Computed values

Cs1 Li1 O4 Os1 (I-4, No. 82) by SCAN+rVV10 (remark: doubtful) → mh* (harmonic average over directions) 8.063 m0
Al3 As3 S2 Se1 Si3 (P31m, No. 157) by PBEsol+D3(BJ) → electron band mass 0.40 m0
Cr1 Mo3 (Immm, No. 71), (001) biaxial strain, ε = +2% by PBEsol → lowest zone-centre optic mode frequency (negative when imaginary) 136.2 1/cm
As1 Cs1 Mg1 (P4/nmm, No. 129) by PBEsol → lowest zone-centre optic mode frequency (negative when imaginary) 57.90 1/cm
gallium(III) antimonide (GaSb), (110) biaxial strain, ε = +3% by r2SCAN → lowest zone-centre optic mode frequency (negative when imaginary) 204.1 1/cm, κl,avg (300 K) 26.91 W/mK, average κL at 300 K (isotopically pure) 27.52 W/mK; vs observed: unstrained GaSb (zincblende, F-43m): thermal conductivity 0.33 W/(cm K)
ordered AlP0.4As0.6 (I-4m2, No. 119) by WC → atomic volume 22.2 Å3/atom
Ag2 Rb2 S4 Th1 (C2/m, No. 12) by r2SCAN → crystal density 5.181 g/cm3, average nearest-neighbor distance 2.783 Å, lattice parameter a 15.24 Å, b-axis length 4.209 Å, lattice parameter c 7.938 Å, angle between the a and c axes of the conventional cell 110.0 degrees
InGa3Al2P6 (P3m1) by PET-OMat-S (machine-learned potential) → GH 43.49 GPa, E_Hill 109.0 GPa, elastic tensor component C11 135.1 GPa, elastic tensor component C12 48.83 GPa, elastic tensor component C13 33.94 GPa, elastic tensor component C33 160.4 GPa
Mn1 Ti3 (Immm, No. 71), pressure: 4.5 GPa by PBEsol → lowest zone-centre optic mode frequency (negative when imaginary) 104.3 1/cm
Cs5 Cu1 O2 Te1 (P4/mmm, No. 123) by LDA (remark: doubtful) → mh* (harmonic average over directions) 2.189 m0
ordered Sc0.5In0.5N (R-3m, No. 166) by PET-MAD-S 1.6 (machine-learned potential) → GH 114.2 GPa, E_Hill 286.4 GPa, elastic tensor component C11 384.5 GPa, elastic tensor component C12 109.3 GPa, elastic tensor component C13 94.78 GPa, elastic tensor component C33 375.3 GPa
Cu2Ga2SeSTe2 (C2) by HISS → calculated band gap 1.82 eV
As2 Ga3 N1 (I-4m2, No. 119), (001) biaxial strain, ε = +1.5% by PBEsol (remark: without LO-TO splitting) → maximum zone-center phonon frequency (no LO-TO splitting) 419 1/cm
Pt1 S2 Se2 Sn1 (P3m1, No. 156) by r²SCAN+rVV10 → lowest zone-centre optic mode frequency (negative when imaginary) 16.91 1/cm
Nb3MoAl2C2 (P3m1) by PET-OMAD-S (machine-learned potential) (remark: without LO-TO splitting) → maximum zone-center phonon frequency (no LO-TO splitting) 656 1/cm
Sn2SiGe2 (R3m), at 2 GPa by r2SCAN → lowest zone-centre optic mode frequency (negative when imaginary) 31.23 1/cm
Ag4Al3 (Immm), +1% biaxial strain in the (001) plane by HISS → DOS within ~0.2 eV of EF 0.226 states/eV per atom, energy difference ΔE with respect to the unstrained lattice 1.451 meV atom⁻¹, avg. in-plane stress (+ = tension) 1.241 GPa
Zr2InMg (P4/mmm) by PET-OMAD-S (machine-learned potential) → ΔHf -0.15 eV atom⁻¹
ordered MgS0.6Se0.4 (Cm, No. 8), +2.4% biaxial strain parallel to (001), zero out-of-plane strain by r²SCAN+rVV10 → calculated band gap 3.27 eV
C2 Co1 Lu1 (Amm2, No. 38), +2.25% shear deformation between [001] and [010] by PBEsol → lowest zone-centre optic mode frequency (negative when imaginary) 175.3 1/cm
elemental nitrogen (N) (P6_3/mmc, No. 194) by HSE06+D3 → crystal density 1.075 g/cm3, average nearest-neighbor distance 1.102 Å, minimum distance from N to any other atom 1.102 Å; vs observed: density 0.982 g/cm³ (β, hcp, 45 K, X-ray diffraction)
C1 N1 Nb1 W1 (Pmn2_1, No. 31) by r2SCAN → DOS within ~0.2 eV of EF 0.111 states/eV per atom
O4 Sb1 Ta1 (Cmc2_1, No. 36) by HISS → calculated direct gap Eg,dir 4.741 eV; vs observed: O4 Sb1 Ta1 (Pna21): band gap 3.7 eV (powder, diffuse reflectance)
CrB-type niobium monoboride (Cmcm, No. 63), (001) biaxial strain, ε = +0.8% by OFR2 → calculated band gap 0.00 eV; vs observed: unstrained NbB (Cmcm): band gap 0 eV (a metal, no gap)
Cl6 Cs2 In1 Li1 (P-3m1, No. 164), -0.75% [1-100] uniaxial strain by PET-OMat-S (machine-learned potential) → lowest zone-centre optic mode frequency (negative when imaginary) 28.03 1/cm
Rb2KTlI4 (P2/m) by PBEsol (remark: doubtful) → mh* (harmonic average over directions) 1.559 m0
Co2 La1 Lu1 Si2 (Imma, No. 74) by HISS (remark: doubtful) → calculated band gap 0.27 eV
LaAuAgGe2 (I-4m2) by MACE-MPA-0 (machine-learned potential) → elastic tensor component C44 34.31 GPa, isotropic Poisson ratio (VRH) 0.321, longitudinal wave speed cL in a polycrystal 3.740 km s⁻¹, transverse sound velocity vt of the polycrystalline aggregate 1.922 km s⁻¹, elastic-constant Debye temperature TD 231.2 K
ZrSn2O6 (P-31m) by mBJ → calculated direct gap Eg,dir 4.941 eV
La4Al2O (I4/mmm) by PBEsol → ΔHf -0.93 eV atom⁻¹
Al2 Ga1 In3 N6 (P3m1, No. 156) by PBEsol → electron band mass 0.10 m0
Al1 Sb1 Se1 Si1 (P3m1, No. 156) by MACE-MPA-0+D3(BJ) (machine-learned potential) → incompressibility 24 GPa